Calculated properties

With DFT-HSE06, we obtain for Nb2O5 (P2/m) a volume of 12 Å³/atom. When Nb2O5 (C2/c) is measured, the volume is 11.91 Å³/atom (diffraction).
Calculations on Na3HO (Pm-3m) with DFT-r2SCAN yield a volume of 17 Å³/atom.
Calculations on BaVO3F (Pnma) with DFT-r2SCAN yield a volume of 17 Å³/atom.
Calculations on SrYCuAs2 (R3m) with DFT-r2SCAN yield a volume of 23 Å³/atom.
Calculations on BiPtNbO5 (Pm) with r²SCAN+rVV10 yield a volume of 15 Å³/atom.
Calculations on ThAu2N (Cmcm) with DFT-r2SCAN yield a volume of 20 Å³/atom.
Calculations on NaLiTe (P4/nmm) with r²SCAN+rVV10 yield a volume of 25 Å³/atom. When NaLiTe (Pnma) is measured, the volume is 25.07 Å³/atom (diffraction).
Calculations on Cs2AlBrF4 (P4/mmm) with r²SCAN+rVV10 yield a volume of 20 Å³/atom.
Calculations on Ba2PbI6 (Immm) with r²SCAN+rVV10 yield a volume of 45 Å³/atom.
Calculations on tetragonal PbTeO3 with DFT-r2SCAN yield a volume of 18 Å³/atom. When PbTeO3 (C2/c) is measured, the volume is 17.46 Å³/atom (295 K, diffraction).
With r²SCAN+rVV10, we obtain for ThOCl2 (P21/m) a volume of 21 Å³/atom.
With DFT-r2SCAN, we obtain for TlPd3O4 (Fm-3m) a volume of 14 Å³/atom.